Simulation summary

When V2Ru in I4/mmm, tetragonal is calculated with DFT (r2SCAN), the bulk modulus is 253 GPa.
We ran DFT (r2SCAN) on LuZnAl in R-3m, rhombohedral and found that its magnetic moment is 0.00 μB/atom.
When SiCCl4F4 in P-43m, cubic is calculated with r2SCAN+rVV10, the magnetic moment is 0.00 μB/atom.
We ran DFT (r2SCAN) on Cu2FeGeS4 in I-42m, tetragonal and found that its largest atomic moment is 3.22 μB, its magnetisation is 0.00 T and its lead of parallel spins over the best other order is -11 meV per magnetic atom. In experiments on it, the ordered moment is 3.5 μB (for Fe, 4.2 K, powder neutron diffraction).
We ran hybrid DFT (HSE06) on Li3PO2F4 in Ama2, orthorhombic and found that its volume is 12.5 Å³/atom.
When Ba2BiTaO6 in I4/m, tetragonal is calculated with DFT (r2SCAN), the density is 8.01 g/cm³, the energy above competing phases is 11 meV/atom and the cohesive energy is 5.91 eV/atom.
We ran DFT (r2SCAN) on Na2AsF5 in P-1, triclinic and found that its magnetic moment is 0.00 μB/atom.
When tetragonal β-Bi2O3 is calculated with r2SCAN+rVV10, the shear modulus is 34 GPa and the Young's modulus is 80 GPa. Experiment gives Bi2O3 (β (tetragonal)) a Young's modulus of 90 GPa (490 nm film on fused quartz, (021) oriented, nanoindentation).
When SrMgAg in Pnma, orthorhombic is calculated with DFT (PBE), the magnetic moment is 0.00 μB/atom.
We ran DFT (r2SCAN) on V6O13 in Cm, monoclinic and found that its density is 3.88 g/cm³, its energy above competing phases is 39 meV/atom, its cohesive energy is 5.97 eV/atom and its states at Fermi level is 0.27 per eV per atom. In the lab, V6O13 (C2/m) shows a density of 3.91 g/cm³.
When RbYTe2 in P-3m1 is calculated with r2SCAN+rVV10, the magnetic moment is 0.00 μB/atom.
When CuVBr4 in P-1 is calculated with r2SCAN+U+rVV10, the formation energy is -0.80 eV/atom.
When CaCrAs in P4/nmm, tetragonal is calculated with hybrid DFT (HSE06), the band gap by HSE06 is 0.14 eV.
When Ni4O5 in I4/m, tetragonal is calculated with r2SCAN+U, the volume is 9.5 Å³/atom.
We ran r2SCAN+rVV10 on TlPaS3 in Fd-3m, cubic and found that its magnetic moment is 0.00 μB/atom.
We ran DFT (r2SCAN) on KNaO in P-1 and found that its volume is 18.3 Å³/atom.